Simulation summary

BaMg2Bi2 [P-3m1]; DFT-LDA; a-axis length: 4.811 Å; lattice parameter c: 8.108 Å; ρ: 6.169 g/cm3; ⟨d$_{NN}$⟩: 3.041 Å [measured: a = 4.86, c = 8.22 Å (diffraction), density = 5.95 g/cm³ (Al2CaSi2 type, X-ray density)]
W$_{4}$MoN$_{5}$ [Amm2], +2% uniaxial strain along [010]; DFT (PBE); V/N: 10 A^3/atom
YScTi$_{2}$O$_{7}$ [C2], +1% uniaxial strain along [100]; DFT (PBEsol); orientationally averaged effective hole mass (harmonic average): 1.691 m_0; strain energy per atom: 0.550 meV per atom; applied uniaxial stress (σ > 0 for tension): 1.300 GPa
Mg$_{2}$SnGeO$_{6}$ [Cm]; DFT (PBEsol); a-axis length: 12.80 Å; lattice parameter b: 3.148 Å; lattice parameter c: 5.995 Å; ρ: 4.718 g/cm3; ⟨d$_{NN}$⟩: 1.872 Å; angle between the a and c axes of the conventional cell: 101.8 degrees
L12 Fe$_{3}$Ga; PET-OMat-S (machine-learned potential); formation energy: -0.1 eV atom⁻¹
Au$_{2}$CuInSn$_{4}$ [P2/m], +2.25% uniaxial strain along [100], other dimensions held; DFT (r2SCAN); density of electronic states g(E) within roughly 0.2 eV on either side of the Fermi level: 0.412 states/eV per atom; strain energy per atom: 3.320 meV per atom; applied uniaxial stress (σ > 0 for tension): 2.120 GPa
La$_{2}$TiGaO$_{6}$ [P4/mmm], at 10 GPa; DFT (PBEsol); maximum spin magnetic moment on a single atom: 0.296 μB
Na$_{2}$Zn$_{2}$CSe [P4mm], +1.5% uniaxial strain along [110]; DFT (PBEsol); calculated minimum direct band gap: 0.637 eV
Ga$_{2}$Al$_{2}$GeO$_{8}$ [C2/m], -2.4% uniaxial strain along [001]; DFT (PBE); calculated band gap: 2.9 eV
Ni$_{3}$GeSi [Cmcm]; PET-OMat-S (machine-learned potential); modulus of rigidity (Hill average): 54.59 GPa; Young's modulus E in the Hill approximation: 147.1 GPa
SnTeO$_{4}$ [Cmmm]; DFT (PBEsol); bulk modulus: 172 GPa
KNi$_{2}$In$_{9}$ [P6/mmm], +2% biaxial strain in the (11-20) plane, other dimensions held; DFT (PBEsol); ⟨d$_{NN}$⟩: 2.821 Å; shortest K–neighbor distance in the first coordination shell: 3.860 Å; maximum distance from K to its first-shell neighbors: 4.414 Å
smithsonite (zinc carbonate) [R$\bar{3}$c]; DFT (r2SCAN); V/N: 9 A^3/atom [measured: volume = 9.39 Å³/atom (diffraction)]
TaHf3N4 [R-3m], at 1.5 GPa; PET-OMat-S (machine-learned potential); V/N: 11 A^3/atom
SrHfO3 [Imma]; HSE06@PBE; calculated minimum direct band gap: 5.953 eV [measured: SrHfO3 (Pnma): band gap = 6.1 eV (film, spectroscopic ellipsometry)]
Cu$_{2}$NiSe$_{3}$ [P$\bar{6}$m2], at 4.5 GPa; DFT (PBE); V/N: 19 A^3/atom
MnFeGaO$_{4}$ [Imma]; DFT (r2SCAN); net spin moment: 0.0 Bohr magnetons per atom [measured: MnFeGaO4 (spinel, Fd-3m): saturation moment per atom = 0.0786 μB (slowly cooled)]
SnSi3 [Fmm2]; optB88-vdW; formation energy: 0.2 eV atom⁻¹
MnTe [P63/mmc], at 4 GPa; HSEsol; calculated band gap: 0.0 eV [measured: MnTe (NiAs type, P63/mmc) at ambient pressure: band gap = 1.3 eV (bulk crystal)]
HfSnO$_{4}$ [Cmmm]; vdW-DF (remark: without LO-TO splitting); top zone-centre optical mode: 719 cm^-1
SiSn [P-3m1]; GFN1-xTB (tight binding); modulus of rigidity (Hill average): 15.77 GPa; Young's modulus E in the Hill approximation: 43.24 GPa; elastic stiffness c11: 73.52 GPa; elastic stiffness c12: 40.71 GPa; elastic stiffness c13: 41.90 GPa; elastic stiffness c33: 118.7 GPa
GeSi$_{3}$ [P3m1]; GLLB-SC; m$_{e}$*: 0.28 m_0
CdGeO2Br2 [Pmm2], at 1.5 GPa; PBE+D3(BJ); a-axis length: 3.402 Å; lattice parameter b: 3.665 Å; lattice parameter c: 8.805 Å; ρ: 5.699 g/cm3; ⟨d$_{NN}$⟩: 2.181 Å; shortest Cd–neighbor distance in the first coordination shell: 2.201 Å
AlN (aluminum nitride), +2% uniaxial strain along [11-20]; HSE06@PBE; calculated minimum direct band gap: 5.233 eV [measured: unstrained AlN (P63mc): band gap = 5.9 eV]